Computed values

We ran DFT (LDA) on MoGe2 (space group Pnma) and found that its density of states within about 0.4 eV of the Fermi energy is 0.159 states/eV per atom.
When CaFeSi2O6 hedenbergite (under biaxial strain of -2% in the (100) plane) is calculated with PET-OMat-S (machine-learned potential), the strain energy per atom is 4.583 meV atom⁻¹ and the mean in-plane normal stress in the tension-positive convention is -3.260 GPa.
When Ga2AlN3 (space group P3m1) is calculated with DFT (PBEsol), the calculated E_gap is 2.30 eV. Experiment gives Ga2AlN3 (alloy, P63mc) a band gap of 4.09 eV (film, photoluminescence peak).
We ran SevenNet-l3i5 (machine-learned potential) on Y2GeSiO7 (space group Cm) and found that its B_0 is 129 GPa.
We ran PET-OMAD-S (machine-learned potential) on Ni2Cu3 (space group I4/mmm) (+2% uniaxial strain parallel to [110]) and found that its strain energy per atom is 1.258 meV atom⁻¹ and its uniaxial stress (tension positive) is 1.925 GPa.
We ran PBEsol+D3 on MgZnO2 (space group P3m1) (+2% biaxial strain in the (0001) plane, other dimensions held) and found that its lowest q = 0 optical phonon frequency ν_opt (minus sign if imaginary) is 127.2 cm⁻¹.
We ran DFT (PBE) on AuAg3 (space group P63/mmc) and found that its formation energy is -0.04 eV per atom.
When ordered In0.5Ga0.5Se0.5Te0.5 (space group Cm) is calculated with MACE-MPA-0 (machine-learned potential), the B_0 is 44 GPa.
When Ag2InSn (space group Cmmm) is calculated with r²SCAN+rVV10 (remark: doubtful: it includes the strain energy of another functional's geometry), the formation energy is 0.07 eV per atom.
We ran HSE06@PBE on a two-dimensional crystal of SnSe (+2% equibiaxial in-plane strain) and found that its calculated minimum vertical band gap is 1.543 eV.
We ran PBE+D3(BJ) on HfZrSn3S5Se5 (space group P3m1) and found that its volume is 23.6 Å^3/atom.
When AgCu3Au2Sn2 (space group Amm2) is calculated with DFT (LDA), the density of states within about 0.2 eV of the Fermi energy is 0.273 states/eV per atom.
When LuScTa2O8 (space group P2) (+2.25% uniaxial deformation along [001], cell otherwise fixed) is calculated with DFT (PBE), the calculated minimum vertical band gap is 3.950 eV.
When BiPO5 (space group Cc) is calculated with r²SCAN+D3(BJ)-ATM, the conduction-band effective mass is 1.28 m_0.
We ran PBE+D3(BJ) on 2H-SnS2 (space group P-3m1) and found that its volume is 22.5 Å^3/atom.
When LaCrO3 (space group Pnma) (spins alternating (010) planes) is calculated with PBEsol+U, the total magnetic moment per atom is 0.00 μB per atom.